DFT results

formula  symmetry  system  functional  remark  result  expt.
Mo3V  Fm-3m  pressure: 7.5 GPa  optB86b-vdW  -  volume 14.5 Å³ per atom  -
AgCu3Mo2Ta2  P4mm  -  PBEsol  -  volume 14.9 Å³ per atom  -
B2 NiTi  Pm-3m  pressure: 16 GPa  PBEsol+DMFT  -  highest long-lived on-site d-electron moment in the paramagnetic (PM) phase 0.200 μB; largest instantaneous d-shell moment m_inst 1.650 μB; effective mass enhancement 1.270  -
C4H6Se2  Fdd2  -  PBEsol+D3(BJ)  -  conduction-band effective mass 1.21 m0  -
AgBaN  C2/c  [010] axis strained uniaxially by +2.4%  PBE0  -  calculated band gap Eg 1.88 eV  -
NaCl-type indium(III) phosphide  -  [110] axis strained uniaxially by +2.4%  LDA  doubtful  strain-induced change in total energy 3.119 meV per atom  -
BaS4Se2Ta2  Cm  pressure: 2 GPa  rev-vdW-DF2  -  calculated band gap Eg 0.95 eV  -
F6InNaSn  P312  -  PET-OMat-S (machine-learned potential)  -  volume 19.1 Å³ per atom  -
ordered PbSe0.8Te0.2  P3m1  -  r2SCAN  doubtful: it includes the strain energy of another functional's geometry  enthalpy of formation -0.50 eV atom⁻¹  -
NbS5Te3W3  P3m1  +3% (0001) biaxial strain  HSE06+D3(BJ)  -  calculated band gap Eg 0.00 eV  -
VN2S6  R3  -  HSE06+D3(BJ)  doubtful: it includes the strain energy of another functional's geometry  enthalpy of formation 0.11 eV atom⁻¹  -
CF4  Cmc21  at 2 GPa  rev-vdW-DF2  -  calculated band gap Eg 9.47 eV  -
NRb3  Pm-3m  -  CHGNet 0.3.0 (machine-learned potential)  -  B0 7 GPa  -
krypton  Fm-3m  +3% (111) biaxial strain  HSE06+D3  -  calculated band gap Eg 8.60 eV  unstrained Kr (solid, Fm-3m): band gap 11.7 eV (from Wannier series limit, n=2 and 3 lines, optical exciton series)
BaLa2MgO5  Immm  -  rSCAN  -  calculated Eg^dir 3.270 eV  -
CoAl2  Fddd  -  r2SCAN  -  enthalpy of formation -0.37 eV atom⁻¹  -
HfTe4V2  Cm  -  PBEsol  -  total magnetic moment per atom 0.00 μB per atom  -
VRhAu  I4mm  on the lattice of NbRhAu  r2SCAN  -  avg. NN distance rNN 2.662 Å; ⟨d⟩ from the V site to its 14 NNs 2.960 Å  -
Fe3Ge  Fm-3m  -  r2SCAN  -  electronic density of states near the Fermi level (within about 0.2 eV) 0.790 states/eV per atom; average vF 3.561 10⁵ m/s; spin polarization near EF -51.62 %; maximum local spin moment 2.659 μB  Fe3Ge (Pm-3m): ordered moment 2.2 μB (for Fe, by magnetisation measurements)
Ba3Ge2O8Sr  Amm2  -  PBEsol+D3(BJ)  -  calculated band gap Eg 2.58 eV  -
ordered Sn0.5Ge0.5Pb2  Cm  -  r2SCAN  -  electronic density of states near the Fermi level (within about 0.2 eV) 0.201 states/eV per atom  -
Au2Se2Sr  C2/c  -  PBEsol  -  conduction-band effective mass 0.24 m0  -
BiCuIn2  R3m  +1.2% (0001) biaxial strain  r2SCAN  -  strain along the (0001) plane normal -1.184 %  -
B2C8HgN8  P-3m1  -  rev-vdW-DF2  -  volume 16.5 Å³ per atom  -